Simulation summary

PdTa2O7 (C2/c) by DFT (r2SCAN) → formation energy -2.27 eV per atom
PbHf2O5 (P-1) by hybrid DFT (HSE06) → theoretical least direct gap 3.83 eV
niobium nitride (NbN) (Pm-3m) by DFT (r2SCAN) → shear modulus 52 GPa, Young's modulus 147 GPa [experiment: NbN (hexagonal epsilon, P63/mmc): shear modulus 201 GPa (ceramic, 300 K, ultrasonic measurements); NbN (hexagonal): Young's modulus 480 GPa]
Mg11V10O21 (C2/m), neutral Mg vacancy defect, Mg-rich by DFT (r2SCAN) → formation energy 1.50 eV
BaCuN (C2/c), (001) facet by DFT (r2SCAN) (remark: on the second side of (001), with the saddle 0.46 eV below the gas) → barrier to splitting gaseous NH3 in r2SCAN 0.00 eV
YFe3 (R-3m), (01-15) facet by DFT (r2SCAN) → work function 3.37 eV
BaCaSiO4 (Pnma) by PBEsol ΔSCF, scaled to measurement → estimated energy of Ce³⁺'s lowest 4f-5d absorption 3.26 eV
Cs3SeS4 (P-1) by r2SCAN+rVV10 → shear modulus 4 GPa, Young's modulus 11 GPa
GdBi18Sb5Se36 (Pm) by r2SCAN+rVV10 → formation energy -0.45 eV per atom
CaPd3AlSi (P-6m2) by DFT (r2SCAN) → density 6.61 g/cm³, energy above competing phases 53 meV/atom, cohesive energy 4.60 eV/atom, states at Fermi level 0.53 per eV per atom
Ni2AlSi3 (Pn-3m) by DFT (r2SCAN) → formation energy -0.47 eV per atom
zirconium diselenide (ZrSe2) (Fd-3m) by hybrid DFT (HSE06) → net magnetic moment 0.00 μB per atom
ScAlP2 (P3m1) by DFT (r2SCAN) → net magnetic moment 0.00 μB per atom
Gd6Y6Mg3Al10Si6O48 (R-3) by DFT (r2SCAN) → density 5.16 g/cm³, energy above competing phases 37 meV/atom, cohesive energy 6.66 eV/atom
Zn3Si2P2Se4 (I-42d), (110) surface by DFT (r2SCAN) → surface energy 0.72 J/m²
Hg2In3AlSn2P8 (P-4) by r2SCAN+rVV10 → formation energy -0.22 eV per atom
CaYGaGeO6 (Pm) by DFT (r2SCAN) → shear modulus 100 GPa, Young's modulus 256 GPa
CoNi2H (P-3m1) by DFT (r2SCAN) → volume 8.4 Å³ per atom
La4IrCd6Sn6 (Im-3m) by a learned potential, on a structure that the potential relaxed and DFT didn't → volume by a learned potential, on a structure that it relaxed and DFT didn't 24.31 Å³ per atom, formation energy by a learned potential, on a structure that it relaxed and DFT didn't -0.573 eV per atom, energy above rivals by a learned potential, on a structure that it relaxed and DFT didn't 22 meV per atom
Zr4N5 (C2/m) by DFT (r2SCAN) → density 6.07 g/cm³, energy above competing phases -5 meV/atom, cohesive energy 7.02 eV/atom, states at Fermi level 0.22 per eV per atom
Y2PdGe6 (C2/m), (11-1) surface by DFT (r2SCAN) → surface energy 1.10 J/m²
Mn3In2Cl8 (C2/m) by r2SCAN+rVV10 → net magnetic moment 0.00 μB per atom
A15 trimolybdenum silicide (Pm-3n) by DFT (r2SCAN) → density 9.00 g/cm³, energy above competing phases -64 meV/atom, cohesive energy 5.71 eV/atom, states at Fermi level 0.44 per eV per atom [experiment: density 8.97 g/cm³ (cubic, theoretical density)]
Ba3Si4Se (R3c) by DFT (r2SCAN) → density 3.92 g/cm³, energy above competing phases 63 meV/atom, cohesive energy 4.30 eV/atom
Li8Cd4InSn2SbTe16 (Pm) by r2SCAN+rVV10 → net magnetic moment 0.00 μB per atom
W9S16 (Cmcm) by hybrid DFT (HSE06) → theoretical least direct gap 1.50 eV
Sc2Hf3Si3 (P63/mcm) by DFT (r2SCAN) → volume 18.4 Å³ per atom
Cd2SiAs2Br2 (I-42d), (101) facet by r2SCAN+rVV10 (remark: may be polar) → surface energy 0.50 J/m²
gallium arsenide (GaAs) by r2SCAN+rVV10 → volume 22.5 Å³ per atom [experiment: volume 22.59 Å³/atom (diffraction)]
ScInS2 (R-3m) by DFT (r2SCAN) → shear modulus 30 GPa, Young's modulus 75 GPa
Na3Ni2TaO6 (C2/m) by r2SCAN+U+rVV10 → electrons' least distance to the next band, among the states near their edge 0.06 eV, electron mass in the lightest direction 2.10 mₑ, electron mass in the heaviest direction 16.78 mₑ, distance from the electrons' edge to the other spin's 0.17 eV, electrons' distance to the next band at their edge 0.25 eV, holes' least distance to the next band, among the states near their edge 0.08 eV
MgCdZnTeO6 (Pna21) by hybrid DFT (HSE06) → theoretical band gap 3.22 eV